DFT results

1. BiSCl (bismuth thiochloride) (space group P3m1, No. 156): HSE06+D3(BJ) E_f -0.72 eV/atom; vs expt.: BiSCl (Pnma): formation enthalpy = -207.5 kJ/mol, or -0.7169 eV/atom (powder, 298 K, decomposition pressure measurements)
2. Zn4CdSe5 (space group I-4m2, No. 119): r2SCAN meta-GGA E_f -0.82 eV/atom